crystal & symmetry & case & theory & calculated lowest direct bandgap [eV] & observed \\
\hline
ordered Mg$_{0.5}$Cd$_{0.5}$Se & P-4m2 & - & hybrid DFT (HSE06) & 2.329 & - \\
AgZn$_{2}$GaSe$_{4}$ & I-42m & +2.4% uniaxial strain along [110] & WC & 0.526 & - \\
cubic aluminum nitride & F-43m & -1% biaxial strain in the (001) plane & DFT (r2SCAN) & 4.958 & AlN (F-43m): smallest direct gap 5.93 eV (film, spectroscopic ellipsometry) \\
Li$_{2}$HgBr$_{4}$ & I-42m & at 0.5 GPa & HISS & 4.060 & - \\
Ba$_{2}$MgS$_{3}$ & P-3m1 & - & r2SCAN0+SOC & 4.318 & - \\
CdZnSnO$_{4}$ & Imma & - & hybrid DFT (HSE06) & 2.191 & - \\
SrCaNBr & P-3m1 & - & DFT (PBEsol) & 2.023 & - \\
3R-tungsten disulfide & - & +1.5% shear strain between [1-100] and [11-20] & DD-r2SCANH & 2.356 & unstrained WS2 (3R, R3m): smallest direct gap 2.06 eV (77 K, A exciton transition energy, exciton binding not added) \\